First-principles data

Measurements on unstrained SrLaGaO4 (alloy, I4/mmm) find a highest zone-centre phonon of 663.2 cm⁻¹ (300 K, infrared reflectance fit). DFT-PBEsol predicts that tetragonal strontium lanthanum gallate (space group I4mm) (on the lattice of SrLaAlO4) (remark: without LO-TO splitting) has a highest optical phonon frequency at Γ of 730 cm^-1.

DFT-PBEsol gives trigonal Cu₂InGaO₄ (space group P-3m1) (+1.12% shear strain between [1-100] and [0001]) (remark: without LO-TO splitting) a highest optical phonon frequency at Γ of 724 cm^-1.

PET-OMAD-S (machine-learned potential) gives rhombohedral Au₄InSn (space group R3) (remark: without LO-TO splitting) a highest optical phonon frequency at Γ of 180 cm^-1.

DFT-PBE gives tetragonal RbZn₄As₃ (space group P4/mmm) (+1.5% biaxial strain in the (001) plane) (remark: without LO-TO splitting) a highest optical phonon frequency at Γ of 211 cm^-1.

DFT-PBE gives hexagonal TiCu (space group P6₃/mmc) (remark: without LO-TO splitting) a highest optical phonon frequency at Γ of 309 cm^-1.

DFT (r2SCAN) predicts that tetragonal Al₄P₃As (space group P-4m2) (remark: without LO-TO splitting) has a highest optical phonon frequency at Γ of 470 cm^-1.

PET-MAD-S 1.6 (machine-learned potential) predicts that tetragonal Ir₂Pd (space group I4/mmm) (-1.5% uniaxial strain along [001]) (remark: without LO-TO splitting) has a highest optical phonon frequency at Γ of 196 cm^-1.

DFT-PBEsol predicts that tetragonal CdZnO₂ (space group P-4m2) (+0.75% uniaxial strain along [100]) (remark: without LO-TO splitting) has a highest optical phonon frequency at Γ of 492 cm^-1.

In the lab, CuCl (F-43m) shows a highest zone-centre phonon of 173 cm⁻¹ (single crystal, 80 K, Raman). DFT-PBE predicts that wurtzite copper monochloride (space group P6₃mc) (remark: without LO-TO splitting) has a highest optical phonon frequency at Γ of 246 cm^-1.

Measurements on unstrained AlSb (F-43m) find a highest zone-centre phonon of 319 cm⁻¹ (infrared reststrahlen reflectivity). DFT (LDA) predicts that AlSb (space group F-43m) (on the lattice of GaSb) (remark: without LO-TO splitting) has a highest optical phonon frequency at Γ of 329 cm^-1.

DFT (r2SCAN) gives tetragonal CaPbHf₂O₆ (space group P4/mmm) (remark: without LO-TO splitting) a highest optical phonon frequency at Γ of 814 cm^-1.

PET-MAD-S 1.6+D3(BJ) (machine-learned potential) gives rhombohedral AsSbSeTe₂ (space group R3m) (remark: without LO-TO splitting) a highest optical phonon frequency at Γ of 205 cm^-1.